DFT results

Calculations on NbCoNO [P4/nmm] with r²SCAN yield a mean atomic volume of 9.3 Å3/atom.
With rev-vdW-DF2, we obtain for beta-oxygen (O) (at 1 GPa) (remark: doubtful: the pseudopotential, basis or grid may have caused an error) a mean atomic volume of 15.7 Å3/atom.
With r²SCAN, we obtain for MnFeIr2Co2In2 [P-4m2] (P-4m2 order with 100% unlike pairs) a mean atomic volume of 14.6 Å3/atom.
Calculations on Au2InSn [R-3m] with PBEsol yield a mean atomic volume of 22.2 Å3/atom.
Calculations on Ba2GaTaO6 [Fm-3m] with r²SCAN yield a mean atomic volume of 13.1 Å3/atom.
With r²SCAN, we obtain for RhSn2 [Cmce] ((010) in-plane biaxial strain of +1%) a mean atomic volume of 20.8 Å3/atom. When unstrained RhSn2 (I4/mcm) is measured, the volume is 19.37 Å³/atom (diffraction).
With PBEsol, we obtain for BAl6P2As5 [Imm2] ((001) in-plane biaxial strain of -0.5%) a mean atomic volume of 20.7 Å3/atom.
With MS0, we obtain for Mn2N [Pnnm] ((001) in-plane biaxial strain of -1%) a mean atomic volume of 9.7 Å3/atom.
With vdW-DF2, we obtain for UO2Br [Cmcm] (+1.6% uniaxial strain parallel to [100]) a mean atomic volume of 22.7 Å3/atom. As measured, unstrained UO2Br (Cmcm) has a volume of 20.63 Å³/atom (diffraction).
Calculations on TaTi3V6W2 [R-3m] (R-3m-ordered, unlike-pair fraction 38%) with SevenNet-l3i5 (machine-learned potential) yield a mean atomic volume of 15.6 Å3/atom.
With LDA, we obtain for 1T-TiS2 a mean atomic volume of 17.3 Å3/atom. When it is measured, the volume is 19.14 Å³/atom (diffraction).
With r²SCAN, we obtain for Cs2NaSbO4 [I-4] (at 1 GPa) a mean atomic volume of 21.1 Å3/atom.